First-principles data

H3OF (Pnma) by PBE+D3(BJ) => lattice constant a 6.321 Å, lattice constant b 4.163 Å, lattice constant c 6.271 Å, density 1.530 g/cm³, mean distance to the nearest neighbour 1.112 Å, mean spacing of the layers 3.160 Å; vs observed: a = 6.21, b = 4.172, c = 6.195 Å (diffraction, on the paper's own axes)